Simulation summary

According to MACE-MPA-0 (machine-learned potential), fct iron platinum has a ΔE$_{f}$ of -0.23 eV atom⁻¹. In experiments on it, the formation enthalpy is -45.9 kJ/mol (give or take 0.02).
According to GGA-PBEsol, Mo$_{3}$Mn$_{3}$Pt$_{2}$ in P-6m2, #187 has a ΔE$_{f}$ of -0.10 eV atom⁻¹.
At the GGA-PBE level, ordered Sn$_{0.25}$Si$_{0.25}$Ge$_{0.5}$ in I2$_{1}$2$_{1}$2$_{1}$, #24 (remark: doubtful: it includes the strain energy of another functional's geometry) shows a ΔE$_{f}$ of 0.08 eV atom⁻¹.
At the r²SCAN level, ordered Zn$_{0.25}$Cd$_{0.75}$O in P-43m, #215 (remark: doubtful: it includes the strain energy of another functional's geometry) shows a ΔE$_{f}$ of -1.27 eV atom⁻¹.
According to LDA, Sc2Ge2S5 in P-3m1 (remark: doubtful: it includes the strain energy of another functional's geometry) has a ΔE$_{f}$ of -1.24 eV atom⁻¹.
At the PET-OMat-S (machine-learned potential) level, Ti$_{2}$HgSn in Pmmm, #47 shows a ΔE$_{f}$ of -0.15 eV atom⁻¹.
According to WC, palladium diantimonide (PdSb$_{2}$) in Pa-3, #205 (remark: doubtful: it includes the strain energy of another functional's geometry) has a ΔE$_{f}$ of -0.36 eV atom⁻¹.
At the LAK level, GaYO$_{3}$ in R-3c, #167 (remark: doubtful: it includes the strain energy of another functional's geometry) shows a ΔE$_{f}$ of -3.00 eV atom⁻¹.
According to PET-OMAD-S (machine-learned potential), TaVB$_{4}$ in Immm, #71 has a ΔE$_{f}$ of -0.74 eV atom⁻¹.
According to LDA, Ta$_{4}$Fe$_{4}$BiSb$_{3}$ in P-43m, #215 (remark: doubtful: it includes the strain energy of another functional's geometry) has a ΔE$_{f}$ of -0.32 eV atom⁻¹.
According to revPBE+D3(BJ), ordered CdSe$_{0.75}$S$_{0.25}$ in P-43m, #215 has a ΔE$_{f}$ of -0.59 eV atom⁻¹.
At the PET-OMat-S (machine-learned potential) level, CuAg$_{2}$TaS$_{2}$Te$_{2}$ in Cmm2, #35 shows a ΔE$_{f}$ of -0.43 eV atom⁻¹.
At the MACE-MPA-0 (machine-learned potential) level, TaNb$_{3}$As$_{2}$P$_{2}$ in Pmm2, #25 shows a ΔE$_{f}$ of -0.78 eV atom⁻¹.
At the WC level, SiGe$_{2}$N$_{4}$ in Fd-3m, #227 (remark: doubtful: it includes the strain energy of another functional's geometry) shows a ΔE$_{f}$ of -0.39 eV atom⁻¹.
According to PET-OMAD-S+D3(BJ) (machine-learned potential), SnSSe in P2$_{1}$/m, #11 has a ΔE$_{f}$ of -0.47 eV atom⁻¹.
At the GGA-PBEsol level, Pb6S5Se in P-3m1 shows a ΔE$_{f}$ of -0.55 eV atom⁻¹.